DFT results

## LuNbSe4 (space group P-6m2)
optB88-vdW results
formation enthalpy: -0.97 eV per atom

## Ga5As4Sb (space group R3m)
GGA-PBEsol results
volume: 23.8 Å^3/atom

## rock-salt HfN (space group Fm-3m), +0.75% biaxial strain in the (001) plane
MACE-MPA-0 (machine-learned potential) results
volume: 11.8 Å^3/atom
lab value: unstrained HfN (Fm-3m): volume 11.53 Å³/atom (diffraction)

## ordered Sc0.5In0.5N (space group #8), [010] axis strained uniaxially by -0.75%
PET-MAD-S 1.6+D3(BJ) (machine-learned potential) results
energy difference ΔE with respect to the unstrained lattice: 0.760 meV per atom
uniaxial stress (+ tensile, − compressive): -2.696 GPa

## ordered Cd0.25Hg0.25Zn0.5Se (space group #156), 10% unlike-species pairs, P3m1 ordering
PET-OMAD-S (machine-learned potential) results
volume: 25.3 Å^3/atom

## Au2Nb3S6Te (space group #189)
r2SCAN+rVV10 results
formation enthalpy: -0.94 eV per atom

## ordered Mo0.75W0.25Se2 (space group #25), biaxial ε∥ = -1.5%, (010) plane
GFN1-xTB (tight binding) results
volume: 19.2 Å^3/atom

## La2Ti2O7 pyrochlore, biaxial ε∥ = +2%, (001) plane
GGA-PBE results
orientationally averaged effective hole mass (harmonic average): 0.662 m₀
energy difference ΔE with respect to the unstrained lattice: 9.046 meV per atom
average in-plane stress (tensile positive): 5.640 GPa